- wurtzite ClLi: PBE a 3.933 Å, lattice parameter c 6.284 Å, mass per unit volume 1.672 g/cm^3, mean nearest-neighbor separation 2.390 Å, minimum atomic pair distance r_min 2.390 Å; vs expt.: ClLi (P63mc): a = 3.852, c = 6.118 Å (film, 223 K, powder X-ray diffraction); ClLi (rock-salt, Fm-3m): density 2.068 g/cm³ (298 K)
- orthorhombic InLa₂Ru₆Si₃ (#25), Y_La defect (next to 2 In, 2 La, 12 Ru and 4 Si), substituted fraction x = 1/4: PBEsol a 3.691 Å, b 5.573 Å, lattice parameter c 9.984 Å, ⟨dNN⟩ (dopant site, 20-fold coordination) 3.424 Å, lattice volume change on a per-atom basis -1.323 %
- orthorhombic ordered W₀.₆Mo₀.₄ (#69): PBEsol a 3.144 Å, b 4.450 Å, lattice parameter c 22.25 Å, mass per unit volume 15.86 g/cm^3, mean nearest-neighbor separation 2.718 Å, minimum atomic pair distance r_min 2.712 Å
- trigonal Ga₄InN₆Y (#156): PBEsol a 3.325 Å, lattice parameter c 16.35 Å